{"compound": "Ti5VCN5", "space_group": "P3m1, trigonal", "method": "r2SCAN", "volume [Å³ per atom]": 9.4}
{"compound": "MnCo2Sn", "space_group": "Fm-3m", "system": "+1.12% shear strain between [110] and [001]", "method": "r2SCAN", "D(E) averaged from about 0.2 eV below to about 0.2 eV above E_F [states/eV per atom]": 0.434, "average Fermi velocity [10⁵ m/s]": 4.848, "spin polarization near the Fermi level [%]": 17.70, "maximum site-projected spin moment [μ_B]": 3.463, "strain energy [meV per atom]": 0.615, "shearing stress [GPa]": 1.362, "experimental value": "unstrained MnCo2Sn (L2_1, Fm-3m): ordered moment 4 μB (for Mn)"}
{"compound": "LaNiCuZn", "space_group": "R3m, rhombohedral", "method": "PET-OMat-S (machine-learned potential)", "lowest zone-center optical phonon frequency (negative if imaginary) [cm-1]": 83.38}
{"compound": "wurtzite CdSe", "space_group": "P63mc, hexagonal", "system": "(0001)-plane biaxial strain: -1.5%, cell clamped out of plane", "method": "PET-OMat-S (machine-learned potential)", "strain energy [meV per atom]": 4.561, "mean in-plane stress σ_∥ (positive = tensile) [GPa]": -1.671}
{"compound": "Ta2O5", "space_group": "Pmmn, orthorhombic", "method": "r2SCAN", "volume [Å³ per atom]": 13.9, "experimental value": "Ta2O5 (Pmmm): volume 12.73 Å³/atom (diffraction)"}
{"compound": "chalcopyrite AgGaS2", "space_group": "I-42d", "system": "-1.5% uniaxial strain along [001]", "method": "PET-MAD-S 1.6 (machine-learned potential)", "remark": "without LO-TO splitting", "highest phonon wavenumber at q = 0 (without LO–TO splitting) [cm-1]": 349, "experimental value": "unstrained AgGaS2 (I-42d): highest zone-centre phonon 368.3 cm⁻¹ (E(TO) mode)"}
{"compound": "ScTiFe4", "space_group": "F-43m, cubic", "method": "PET-OMat-S (machine-learned potential)", "volume [Å³ per atom]": 13.6}
{"compound": "K2TiCl2I4", "space_group": "C2/m, monoclinic", "method": "HSE06", "calculated smallest direct gap [eV]": 1.844, "direction-averaged hole mass m_h (harmonic mean) [m_e]": 0.897}
{"compound": "Na3HgF6", "space_group": "R3, rhombohedral", "system": "at 16 GPa", "method": "HSE06", "remark": "doubtful: a missing or small moment may come from starting with too little spin, or none", "calculated electronic band gap [eV]": 0.00}
{"compound": "PdNiAgIn2", "space_group": "P3m1, trigonal", "system": "at 8 GPa", "method": "HSE06", "calculated electronic band gap [eV]": 0.00}
{"compound": "Ir3Ge", "space_group": "I4/mcm, tetragonal", "method": "r2SCAN", "E_f [eV atom⁻¹]": -0.11}
{"compound": "Be2Cd3Te5", "space_group": "I-4m2, tetragonal", "method": "PET-OMat-S (machine-learned potential)", "C44 [GPa]": 23.33, "isotropic Poisson ratio (VRH)": 0.309, "longitudinal sound velocity v_l (polycrystalline) [km s⁻¹]": 3.526, "shear sound speed (polycrystalline) [km s⁻¹]": 1.853, "elastic Debye temperature θ_D [K]": 197.7}
{"compound": "BeGa2Te3Se", "space_group": "P1, triclinic", "method": "PET-OMAD-S (machine-learned potential)", "E_f [eV atom⁻¹]": -0.38}
{"compound": "Mn2PtGe", "space_group": "P4/mmm, tetragonal", "method": "AM05", "net magnetization [Bohr magnetons per atom]": 1.30}
{"compound": "FeO", "space_group": "Cmc21, orthorhombic", "system": "lattice parameters set to CoO values", "method": "PBEsol+DMFT", "largest screened d-shell local moment in the paramagnetic phase [μ_B]": 3.858, "largest equal-time local magnetic moment of any d shell [μ_B]": 3.877}
{"compound": "AgZnGaS3", "space_group": "Cm, monoclinic", "method": "rev-vdW-DF2", "remark": "doubtful", "direction-averaged hole mass m_h (harmonic mean) [m_e]": 1.101}